Calculated properties

Formula & Symmetry & System & Functional & Result & measured \\
\hline
As impurity in strained Si(001) under H (ε = −3.5%, Δμ_H = −0.3 eV) & - & - & r²SCAN & γ$_{surf}$ 0.611 J/m2; surface-clearing potential -1.03 eV; average surface stress τ$_{avg}$ 0.978 N/m; distance from a phase boundary 0.19 eV; energy change on segregation -0.984 eV & - \\
Cu$_{4}$PdY & F$\bar{4}$3m, no. 216 & - & r2SCAN & ρ 8.65 g/cm3; decomposition energy ΔE$_{d}$ (compound minus competing phases) -18 meV/atom; atomisation energy per atom 4.32 eV per atom; Fermi-level density of states 0.65 per eV per atom & - \\
Th3P4-type Th$_{3}$As$_{4}$ & - & - & r2SCAN & ρ 9.37 g/cm3; decomposition energy ΔE$_{d}$ (compound minus competing phases) -115 meV/atom; atomisation energy per atom 5.74 eV per atom & - \\
Fe$_{2}$ZrGe$_{2}$ & I4/mmm, no. 139 & - & r2SCAN & formation energy -0.4 eV per atom & - \\
LaCoSi2 & Cmcm & (010) surface & r2SCAN & E$_{surf}$ 1.4 J/m2 & - \\
wurtzite ZnTe & - & - & HSE06+D3 & mean atomic volume 28 A^3/atom & volume = 27.59 Å³/atom (diffraction) \\
threefold vacancy beside Mg in HfO2 at Δμ(O) = −2 eV & - & - & r²SCAN (Freysoldt) & thermal ionization energy of the first trapped electron 1.05 eV; U_eff 0.739 eV; E$_{b}$ 1.77 eV & - \\
BaYCuTe3 & Cmcm & - & r²SCAN+rVV10 & formation energy -1.5 eV per atom & - \\
PtLa$_{2}$Ge & R$\bar{3}$m, no. 166 & (10$\bar{1}$4) surface plane & r2SCAN & E$_{surf}$ 0.6 J/m2 & - \\
LaTh3N5 & P3m1 & N vacancy & the study of a defect (r²SCAN, against HSE06's band edges) & energy of formation of the defect with the Fermi energy at the gap centre, in the growth limit that favours it 0.91 eV & - \\
Sn incorporated into Al$_{35}$Ga$_{10}$In$_{3}$N$_{48}$ & - & - & r²SCAN (Freysoldt) & (+1/−1) charge transition level (CTL) depth 0.0192 eV; U_eff 0.0511 eV; defect photoionization energy 1.39 eV & - \\
Pb$_{2}$K$_{2}$O$_{3}$ & I2$_{1}$3, no. 199 & - & HSE06 & theoretical minimum direct band gap 2.45 eV & - \\
Σ5(310) grain boundary in gold with co-segregated silicon and yttrium & - & - & PBE & work per unit area to separate the interface into two free surfaces 1.51 J/m2; solute segregation energy -0.709 eV per solute; GB expansion 1.48 Å & - \\
Pt$_{3}$Ba$_{8}$P$_{3}$ & R3, no. 146 & - & r2SCAN & net magnetization 0.0 μB per atom & - \\
BaPaRhIr & P21/m & (001) surface & r2SCAN & E$_{surf}$ 0.4 J/m2 & - \\
AlTlF$_{6}$ & R$\bar{3}$, no. 148 & - & optB86b-vdW & mean atomic volume 13 A^3/atom & - \\